According to GGA-PBEsol, ordered HfGe0.5Si0.5O4 [I-4, No. 82] has a m_e* of 1.18 m₀.

At the GGA-PBEsol level, a neutral vacant Al site (site 1 of 3) in ordered In0.5Al1.5O3 [R3, No. 146] (40-atom host supercell, chemical potentials taken from the elemental phases) shows a defect formation enthalpy ΔH_f of 11.83 eV.

According to LDA, CuNbZrLi(010) [Pmm2, No. 25] (slab thickness = 19.5 Å) (remark: doubtful: it includes the strain energy of another functional's geometry) has a surface energy per unit area of 1.72 J/m².

According to LDA, Sb-site Sn in In3P2Sb [P3m1, No. 156] (1 in every 4 substituted) (remark: doubtful: the moment doesn't fit the electron count, so bands are partly filled on this k-mesh) has a total spin moment per cell of 0.665 Bohr magnetons and a highest spin magnetic moment among all atomic sites of 0.213 Bohr magnetons.

At the GGA-PBEsol level, the (100) surface of InGaAlN3 [P21] (9.8 Å film) shows a VBM depth below vacuum of 5.46 eV.

At the GFN1-xTB (tight binding) level, a neutral vacant Si site (site 3 of 5) in CSi7 [Amm2, No. 38] (supercell of 32 atoms) shows an average DOS within approximately ±0.4 eV of the Fermi level of 0.368 states/eV per atom.

According to GGA-PBEsol, the (11-20) surface of Ga3Al2As4Sb [R3m] (8.2 Å film) has a VBM depth below vacuum of 5.00 eV.

According to GGA-PBEsol, Mo2Ti(010) [Fmmm, No. 69] (slab thickness = 11.4 Å) (remark: doubtful: it includes the strain energy of another functional's geometry) has a surface energy per unit area of 2.64 J/m².

At the HSE level, the (010) surface of InAl4P3As2 [Cm] (8.0 Å film) shows a calculated E_gap of 2.05 eV.

According to PBE+D3(BJ), chalcopyrite GaAgS2 [I-42d, No. 122] has a calculated smallest valence-to-conduction band gap at the same k-point of 1.311 eV. In the lab, GaAgS2 (I-42d) shows a band gap of 2.73 eV.

According to vdW-DF-cx, a 2D form of ordered InSe0.5S0.5 [P-3m1, No. 164] (number of layers: 4) has an electron affinity of 4.86 eV.

At the LDA level, BiIn(100) [P4/nmm, No. 129] (slab thickness = 12.2 Å) shows a workfunction of 4.19 eV.